r2SCAN meta-GGA predicts that Ca4Ir6O19 in I23 has a volume per atom of 12.9 Å3/atom.

r²SCAN+rVV10 predicts that cubic FeSe₂ has a volume per atom of 15.8 Å3/atom. In the lab, FeSe2 (Pnnm) shows a volume of 16.48 Å³/atom (50 K, diffraction).

DFT-LDA predicts that NaSn2As2 in R-3m has a volume per atom of 24.5 Å3/atom. Experiment gives it a volume of 25.55 Å³/atom (diffraction).

PBE0 predicts that LiLa₂LuSi₂O₈F₂ in P2₁ has a volume per atom of 12.8 Å3/atom.

HSE06 hybrid DFT gives Zn₃TeS₂ in Cc a volume per atom of 22.7 Å3/atom.

r²SCAN+rVV10 predicts that BaYAgTe₃ in Cmcm has a volume per atom of 32.0 Å3/atom. When BaYAgTe3 (Cmcm) is measured, the volume is 31.42 Å³/atom (diffraction).

r2SCAN meta-GGA predicts that Ni₂Th₇O₁₂ in P3̄m1 has a volume per atom of 15.2 Å3/atom.

r²SCAN0 predicts that Ba₇Ca₁₆HgBr₄₈ in Cm has a volume per atom of 36.7 Å3/atom.

r²SCAN+rVV10 predicts that Mg₈Hg₆AlRuTe₁₆ in Cm has a volume per atom of 33.3 Å3/atom.

r2SCAN meta-GGA predicts that Hf5S8 in R-3m has a volume per atom of 20.4 Å3/atom.

r²SCAN+rVV10 gives Pb₄O₂(SO₄)(OH)₂ in P1̄ a volume per atom of 15.2 Å3/atom.

r2SCAN meta-GGA gives CuAl in P2/m a volume per atom of 13.0 Å3/atom. Experiment gives CuAl (C2/m) a volume of 14.03 Å³/atom (diffraction).

r²SCAN+rVV10 gives CaY₂ThTe₆ in P3̄1m a volume per atom of 36.1 Å3/atom.

r²SCAN+rVV10 predicts that IrOsSbTeS₂ in P2₁ (no spin) has a volume per atom of 18.4 Å3/atom.

r2SCAN meta-GGA predicts that V2O5 in Pmc21 has a volume per atom of 15.0 Å3/atom. Experiment gives V2O5 (Pmmn) a volume of 12.91 Å³/atom (diffraction).

r2SCAN meta-GGA predicts that Mn₂TiN₃ in P3̄m1 has a volume per atom of 9.6 Å3/atom.